DFT results

When CoNi2Sn4 (001) [C2/m] (10.0-Å-thick slab) is calculated with DFT (PBEsol), the work function φ is 4.20 eV.

When As at the Te position (As_Te) (site 1 of 3) in Cd6STe5 [C222] (1-in-20 replacement) is calculated with PET-OMat-S (machine-learned potential), the ΔE_sub is 1.04 eV.

When Te at the Ga position (Te_Ga) in wurtzite GaAs [P6_3mc] (1-in-18 replacement) is calculated with r2SCAN meta-GGA, the net magnetic moment of the simulation cell (spin only) is 1 μ_B and the highest spin magnetic moment among all atomic sites is 0.245 μ_B.

We ran DFT (PBEsol) on Zr2NiSi2 (010) [C2/m] (5.8-Å-thick slab) and found that its N(E) within ~0.2 eV of E_F is 0.893 states/eV per atom.

When a neutral O monovacancy (V_O) (site 3 of 4) in LaTi2AlO6 [Pmc2_1] (40-atom cell, chemical potentials of the pure elements) is calculated with HSE06 hybrid DFT (remark: doubtful: it includes the strain energy of another functional's geometry), the defect formation enthalpy ΔH_f is 5.56 eV.

When Sc3Co2Zn3 [P-62m] is calculated with DFT (PBEsol), the N(E) within ~0.4 eV of E_F is 0.796 states/eV per atom.

When Re at the Fe position (Re_Fe) (site 1 of 2) in 6H-BaFeO3 (1-in-6 replacement) is calculated with r2SCAN+rVV10 (remark: doubtful: it includes the strain energy of another functional's geometry), the ΔE_sub is -1.56 eV.

When MgGa2 [Fd-3m] is calculated with vdW-DF2, the N(E) within ~0.4 eV of E_F is 0.543 states/eV per atom.

When a neutral Mo-on-Te antisite defect (Mo_Te) (site 3 of 3) in ordered MoS0.5Te1.5 [P-6m2] (36-atom cell, chemical potentials of the pure elements) is calculated with r2SCAN+rVV10, the defect formation enthalpy ΔH_f is 3.94 eV.

We ran r2SCAN meta-GGA on a neutral Mg vacancy (site 4 of 4) in Mg7ZnO8 [P4/mmm] (32-atom cell) and found that its average displacement of first-nearest-neighbor atoms away from the defect site is 0.138 Å and its maximum host-atom displacement Δr_max is 0.216 Å.

We ran vdW-DF-cx on a freestanding sheet of KOsOBr4 [C2/m] (2-layer slab) (remark: doubtful) and found that its N(E) within ~0.2 eV of E_F is 1.000 states/eV per atom and its highest spin magnetic moment among all atomic sites is 0.000 μ_B.

When Ti2PtAl3 (10-10) [P6_3/mmc] (8.9-Å-thick slab) is calculated with r2SCAN meta-GGA, the computed VBM–CBM gap is 0.00 eV.

We ran r2SCAN+SOC on Ga substituting for Al in Ti8Al2C3N3 [P-3m1] (25% Ga) and found that its N(E) within ~0.4 eV of E_F is 0.312 states/eV per atom.

When CrB-type LaGa (100) [Cmcm] (4.5-Å-thick slab) is calculated with r2SCAN meta-GGA, the N(E) within ~0.2 eV of E_F is 1.172 states/eV per atom.

When a neutral Ir monovacancy (V_Ir) in Ir3Si7 [Im-3m] (simulation box of 40 atoms) is calculated with r2SCAN meta-GGA, the average displacement of first-nearest-neighbor atoms away from the defect site is -0.171 Å and the maximum host-atom displacement Δr_max is 0.239 Å.

We ran DFT (PBEsol) on a neutral Pt-on-Mo antisite in W2Mo2Ir3Pt [Pmm2] (32-atom cell, from the pure elements) and found that its defect formation enthalpy ΔH_f is 0.45 eV.

We ran SevenNet-0 (machine-learned potential) on Ge6TeSe5 (010) [Cm] (5.9-Å-thick slab) and found that its surface energy per unit area is 0.26 J m-2.

We ran r2SCAN meta-GGA on NbMoW4CN5 [Pm] and found that its density is 13.51 g/cm³, its mean nearest-neighbor separation is 2.172 Å, its cell parameter a is 5.005 Å, its b-axis length is 2.885 Å, its lattice constant c is 8.568 Å and its angle β between the conventional lattice vectors a and c is 90.06 deg.

We ran r2SCAN meta-GGA on a (110)-oriented film of FeP4 (thickness ≈ 9 Å) and found that its computed minimum direct band gap is 0.937 eV.

When ordered Sr2PCl0.5Br0.5 [P2/m] is calculated with HSE06 hybrid DFT, the bulk modulus B_0 is 32 GPa.

We ran MS-B86bl on CeU3B3C5 [Pmm2] (remark: doubtful: it includes the strain energy of another functional's geometry) and found that its U4B3C5–Ce4B3C5 mixing energy (Pmm2 endmembers as reference) is 15.35 meV per atom.

When Li4NpO5 [I4/m] is calculated with DFT (PBEsol), the density is 5.901 g/cm³, the mean nearest-neighbor separation is 2.021 Å, the cell parameter a is 6.648 Å, the lattice constant c is 4.391 Å and the mean bond length at the Li site for 6-fold coordination is 2.156 Å. In experiments on it, a = 6.7, c = 4.42 Å (298 K, powder neutron diffraction).

When a neutral S monovacancy (V_S) (site 1 of 4) in ordered Hg0.2Zn0.8S0.8Se0.2 [Cm] (simulation box of 30 atoms) is calculated with HSE03, the computed widest DOS gap near the Fermi level E_F is 1.802 eV and the computed energy of the lowest unoccupied state relative to the highest occupied state is 1.802 eV.

When AuInTe2 [P2_1] is calculated with optB88-vdW, the computed VBM–CBM gap is 0.30 eV.

When Ag at the Ni position (Ag_Ni) (site 1 of 4) in NbNi9Si2 [P4/mmm] (1-in-36 replacement) is calculated with MS-B86bl (remark: doubtful: it includes the strain energy of another functional's geometry), the ΔE_sub is 2.31 eV.

We ran DFT (PBEsol) on the (010) surface of La2YIn3Te6 [C2/m] (13.3 Å film) and found that its surface energy per unit area is 0.52 J m-2.

We ran r2SCAN meta-GGA on KLaHf2O6 [C2/m] and found that its E_f is -3.46 eV per atom.

We ran r2SCAN meta-GGA on Ta at the Mg position (Ta_Mg) (site 2 of 2) in β-MgMoO4 (1-in-4 replacement) (remark: doubtful) and found that its highest spin magnetic moment among all atomic sites is 0.453 μ_B.

When WCuAl (0001) [P3_112] (8.5-Å-thick slab) is calculated with DFT-LDA, the work function φ is 4.59 eV.

We ran MS-B86bl on Hf substituting for U in UAgCu4 [F-43m] (1 in 4) (remark: not the ground state) and found that its N(E) within ~0.4 eV of E_F is 1.012 states/eV per atom, its near-E_F spin polarization is 61.93 %, its net magnetic moment of the simulation cell (spin only) is 4.759 μ_B and its highest spin magnetic moment among all atomic sites is 1.671 μ_B.

We ran r2SCAN+D4 on a neutral Al monovacancy (V_Al) (next to 2 As and 2 Sb) in ordered AlAs0.75Sb0.25 [I2_12_12_1] (32-atom cell, chemical potentials of the pure elements) and found that its defect formation enthalpy ΔH_f is 3.35 eV.

When K2TlInAu4I8 [P222] is calculated with HSE06 hybrid DFT, the density is 5.498 g/cm³, the mean nearest-neighbor separation is 2.828 Å, the cell parameter a is 8.546 Å, the b-axis length is 8.652 Å, the lattice constant c is 8.988 Å and the mean bond length at the Tl site for 14-fold coordination is 4.134 Å.